Computed values

Task: estimate the HSE06 result for a (110) film of CaLaZnIn (about 8 Å thick, with Ba for the outermost Ca).
Answer: workfunction 2.71 eV

Task: estimate the r2SCAN+SOC result for Ba2PdSn6 (10-10) (P-3m1, trigonal) (5.9 Å thin film).
Answer: workfunction 3.18 eV

Q: What does PBEsol give for CoAl5 (10-10) (P-3m1, trigonal) (7.3 Å thin film)?
A: The workfunction is 4.27 eV.

Task: estimate the rev-vdW-DF2 result for InCu3Au4Sn4 (100) (C2/m, monoclinic) (13.2 Å thin film).
Answer: workfunction 4.48 eV

Q: What does optB88-vdW give for PdCu5 (100) (Cmmm, orthorhombic) (7.3 Å thin film)?
A: The workfunction is 4.78 eV.

Task: estimate the HSE06 result for Ti2Si (100) (I4/mcm, tetragonal) (6.1 Å thin film).
Answer: workfunction 2.83 eV

Task: estimate the PBEsol result for Ti2WCu4Al (010) (P21/m, monoclinic) (8.4 Å thin film).
Answer: workfunction 3.97 eV

Task: estimate the LDA result for the (100) surface of Mg2LaPt2 (I4/mmm) (6.1 Å film).
Answer: workfunction 3.79 eV

Q: What does HSE06 give for LaY4Au5 (110) (P4/mmm, tetragonal) (5.0 Å thin film)?
A: The workfunction is 3.14 eV.

Task: estimate the r2SCAN result for MnPd2Sn (110) (Fm-3m, cubic) (4.5 Å thin film).
Answer: workfunction 4.27 eV

Q: What does optB88-vdW give for triclinic iridium ditelluride (100) (P-1, triclinic) (9.1 Å thin film)?
A: The workfunction is 5.05 eV.
In the lab, IrTe2 (P-3m1) shows a work function of 5.3 eV (single crystal, (001) face, 298 K, photoemission secondary-electron edge).

Q: What does WC give for a (010)-cut slab of Ca3PdCu (about 8 Å thick, orientation given in the ordered crystal's axes, with lanthanum in place of the outermost calcium)?
A: The workfunction is 1.91 eV.